Calculated properties

According to anisotropic Eliashberg theory in r2SCAN, LiSn2P2 (space group R-3m) has a Tc (anisotropic Eliashberg, r2SCAN) of 2.8 K.
At the anisotropic Eliashberg theory in r2SCAN level, Li2BaCd2Ge2 (space group R-3m) shows a Tc (anisotropic Eliashberg, r2SCAN) of 0.0 K.
According to anisotropic Eliashberg theory in r2SCAN, ScAu2Al (space group Fm-3m) has a Tc (anisotropic Eliashberg, r2SCAN) of 5.2 K. In the lab, it shows a superconducting temperature of 4.95 K (from the heat capacity, on a polycrystal).
According to anisotropic Eliashberg theory in r2SCAN, NbPd (space group P4/mmm) has a Tc (anisotropic Eliashberg, r2SCAN) of 2.9 K. Experiment gives NbPd (CrFe type (tetragonal), P42/mnm) a superconducting temperature of 2 K.
At the anisotropic Eliashberg theory in r2SCAN level, InRhNb6 (space group Pm-3) shows a Tc (anisotropic Eliashberg, r2SCAN) of 15.7 K.
At the anisotropic Eliashberg theory in r2SCAN level, Cd2BaGe2 (space group I4/mmm) shows a Tc (anisotropic Eliashberg, r2SCAN) of 0.3 K.
At the anisotropic Eliashberg theory in r2SCAN level, CuPH (space group P4/nmm) shows a Tc (anisotropic Eliashberg, r2SCAN) of 0.2 K.
At the anisotropic Eliashberg theory in r2SCAN level, MoScC2 (space group P6_3/mmc) shows a Tc (anisotropic Eliashberg, r2SCAN) of 48.9 K.
At the anisotropic Eliashberg theory in r2SCAN level, AgPd2H2 (space group I4/mmm) shows a Tc (anisotropic Eliashberg, r2SCAN) of 35.6 K.
At the anisotropic Eliashberg theory in r2SCAN level, LiZnAl2 (space group P4/mmm) shows a Tc (anisotropic Eliashberg, r2SCAN) of 0.5 K.
According to anisotropic Eliashberg theory in r2SCAN, Cu2P (space group Fm-3m) has a Tc (anisotropic Eliashberg, r2SCAN) of 0.0 K.
According to anisotropic Eliashberg theory in r2SCAN, ZrTiAs (space group I4/mmm) has a Tc (anisotropic Eliashberg, r2SCAN) of 0.0 K.
At the anisotropic Eliashberg theory in r2SCAN level, CdLi4B4 (space group P-3m1) shows a Tc (anisotropic Eliashberg, r2SCAN) of 22.1 K.
According to anisotropic Eliashberg theory in r2SCAN, Pb2TlLa (space group P4/mmm) has a Tc (anisotropic Eliashberg, r2SCAN) of 0.1 K.
According to anisotropic Eliashberg theory in r2SCAN, Al2MgB4 (space group Immm) has a Tc (anisotropic Eliashberg, r2SCAN) of 0.0 K.
According to anisotropic Eliashberg theory in r2SCAN, AlGaY3Si4 (space group P3m1) has a Tc (anisotropic Eliashberg, r2SCAN) of 4.8 K.